First-principles data

CoZr4N5 in I4/m, magnetic ordering: ferromagnetic
functional: HSE06
calculated band gap: 0.00 eV

indium monosulfide in P63/mmc, at 8 GPa
functional: DD-r2SCANH
calculated band gap: 2.05 eV
expt.: InS (β, orthorhombic, Pnnm) at ambient pressure: band gap 2.07 eV (indirect)

In3GaP3As in Cm, cell parameters taken from In3GaP3Sb
functional: PBEsol
onset of strong absorption (10 per μm): 1.623 eV
reflectance at 589 nm: 41.58 %
refractive index at 589 nm: 3.985
extinction coefficient at 589 nm: 1.561
refractive index at 193 nm: 1.008
extinction coefficient at 193 nm: 2.353

carbon dioxide phase III, (010) plane strained biaxially by +0.75%
functional: PET-MAD-S 1.6+D3(BJ) (machine-learned potential)
remark: without LO-TO splitting
highest zone-center phonon: 2304 cm-1
expt.: CO2 (alpha-CO2 (cubic), Pa-3): highest zone-centre phonon 2344 cm⁻¹ (film, 65 K, infrared transmission spectroscopy)

CaNi2Pd2Al6 in Amm2
functional: HSE06
calculated band gap: 0.00 eV

Y2SbTe in Imma
functional: PBEsol
density of states within about 0.4 eV of the Fermi level: 0.386 states/eV per atom
energy relative to the R-3m order: 1.035 meV/atom

Na4C4P3N in Amm2
functional: HSE06
density: 1.539 g/cm³
mean distance to the nearest neighbour: 1.838 Å
lattice constant a: 4.143 Å
lattice constant b: 11.08 Å
lattice constant c: 11.61 Å

MnCoTiSi2 in I-4m2
functional: PBEsol
density of states within about 0.2 eV of the Fermi level: 0.969 states/eV per atom
spin polarisation near the Fermi level: -45.08 %
largest spin moment on one atom: 1.866 μB
magnetocrystalline anisotropy (positive for an easy axis): 0.024 meV/atom
magnetocrystalline anisotropy per volume (positive for an easy axis): 0.302 MJ/m³
orbital moment of the most magnetic element: 0.023 μB

ZrSeTe in P21/m
functional: r2SCAN+D3(BJ)
shortest distance from Zr to another atom: 2.679 Å

TaCo3 in I4/mmm, cell parameters taken from TaIr3
functional: HSEsol
remark: doubtful: the cell isn't fully relaxed
calculated band gap: 0.00 eV

C10H4F3NO2S in P21/c, at 4 GPa
functional: rVV10
remark: doubtful
electron effective mass: 6.49 m_e

Ag12Al5Ga in P-62m
functional: MACE-MPA-0 (machine-learned potential)
volume: 16.9 Å³/atom

bcc niobium metal
functional: WC
density of states within about 0.2 eV of the Fermi level: 1.575 states/eV per atom
mean Fermi velocity: 5.459 10⁵ m/s

β-acetonitrile (C2H3N) in Cmc21
functional: LDA
volume: 8.3 Å³/atom
expt.: volume 10.74 Å³/atom (206 K, diffraction)

Mg2Hg3S2Te3 in Imm2, at 6 GPa
functional: GAM
volume: 24.3 Å³/atom

In4Ga2P5As in P3m1
functional: evGW0@r2SCAN
calculated band gap: 1.00 eV

cadmium selenide in I-43m, cell parameters taken from HgSe
functional: evGW0@r2SCAN
calculated smallest direct gap: 2.108 eV
median energy of the optical transitions: 5.874 eV
expt.: unstrained CdSe (α, P63mc): band gap 1.74 eV (298 K)

ScPt2Ga7 in I4/mmm
functional: MS2
density of states within about 0.2 eV of the Fermi level: 0.271 states/eV per atom

CsK2I3 in P-3m1
functional: GW (G0W0 from r2SCAN)
calculated band gap: 6.38 eV

In2MnZr2S6 in C2/m
functional: HSE06
calculated band gap: 0.48 eV

Mg2YbWO6 in R3, cell parameters taken from Mg2ScWO6
functional: r2SCAN
remark: 4f levels left out
calculated band gap: 3.94 eV

Ba3GeSe4 in P4/mmm
functional: HSE06
calculated band gap: 1.76 eV

C2H8N4O3 in P21/c, at 1.5 GPa
functional: r2SCAN+D3(BJ)
hole mass (harmonic mean over directions): 3.269 m_e

C16H28CuN2O2 in C2/c, -0.75% biaxial strain in the (100) plane
functional: HSE06+D3
magnetic moment: 0.02 μB/atom